With r²SCAN, we obtain for EuRuO4 [Pbcn] a net magnetization of 0.00 μB per atom.
With r²SCAN, we obtain for SrCa2Mg3 [P4/mmm] a Ca–Mg nearest-neighbor distance of 3.43 Å and a Sr–Mg nearest-neighbor distance of 3.63 Å.
Calculations on Mg4AgGa [C2/m] with r²SCAN yield an Ag 4d PDOS at EF (states/eV/Ag atom) of 0.032, a Ga 4s PDOS at EF (states/eV/Ga atom) of 0.089 and a Ga 4p PDOS at EF (states/eV/Ga atom) of 0.42.
Calculations on La2Au3Zn4Al [P-4m2] with r²SCAN yield a R at λ = 450 nm of 49 %, a R at λ = 550 nm of 55 %, a R at λ = 633 nm of 61 % and a R at λ = 650 nm of 62 %.
Calculations on MgZr6Bi [Amm2] with r²SCAN yield a Mg–Zr nearest-neighbor distance of 3.13 Å, a dNN(Zr–Zr) of 3.14 Å and a Zr–Bi nearest-neighbor distance of 3.17 Å.
With HSE06, we obtain for PbAc2Br2 [R-3m] a calculated smallest direct gap of 0.92 eV, a calculated band gap with SOC of 0.35 eV and a calculated lowest direct energy gap with spin–orbit effects of 0.78 eV.
Calculations on FeAl [P4/mmm] with r²SCAN yield a volume of 12.6 Å^3/atom. In the lab, FeAl (Pm-3m) shows a volume of 12.32 Å³/atom (diffraction).
Calculations on TiTa6C3S6 [C2/m] with r²SCAN yield an occupied S 3p band centre relative to EF of -4.47 eV.
With r²SCAN, we obtain for ZrCuGa5 [P4/mmm] a shear modulus G of 33.9 GPa, an elastic modulus of 91.3 GPa, a Poisson's ratio ν of 0.35, a density ρ of 7.15 g/cm^3, a bulk modulus of elasticity of 97.7 GPa and a universal anisotropy index A^U of 0.44.
With r²SCAN, we obtain for Rb3Am(PO4)2 [P-3m1] a mean Bader charge on rubidium atoms of 0.88 e, a mean Bader charge on americium atoms of 2.21 e, a mean Bader charge on phosphorus atoms of 3.85 e and a mean Bader charge on oxygen atoms of -1.57 e.
Calculations on CsLiTcI6 [P312] with r²SCAN+rVV10 yield an average Bader volume of Cs of 40.5 Å3, an average Bader volume of Li of 3.9 Å3, an average Bader volume of Tc of 16.0 Å3 and an average Bader volume of I of 48.5 Å3.
With r²SCAN, we obtain for Sr3IrAg [C2/m] a net magnetization of 0.04 μB per atom.
With r²SCAN+rVV10, we obtain for C9H10O4 [P-1] a me* at 25° from the (100) plane normal of 1.7 m0, an electron m* at 11° relative to [01−1] of 7.5 m0 and an electron m* at 9° relative to [1−1−1] of 12 m0.
Calculations on TaAgAu2 [R3m] with r²SCAN yield a tantalum 5d occupation number per atom of 4.1, an occupied Ta 5d band centre relative to EF of -2.53 eV, a silver 4d occupation number per atom of 9.9, an occupied Ag 4d band centre relative to EF of -4.61 eV, a gold 5d occupation number per atom of 9.6 and an occupied Au 5d band centre relative to EF of -5.00 eV.
With r²SCAN, we obtain for WNi2Ir2 [C2/m] a ρλ along the worst axis of 10.7 ×10⁻¹⁶ Ω m² and a degree of transport spin polarisation of 10 %.
Calculations on Li2PaCl6 [P42/mnm] with r²SCAN yield a protactinium 6d occupation number per atom of 2.1, a protactinium 5f occupation number per atom of 1.8, an occupied Pa 5f band center relative to the valence band maximum of -1.54 eV, a chlorine 3p occupation number per atom of 5.4 and an occupied Cl 3p band center relative to the valence band maximum of -4.02 eV.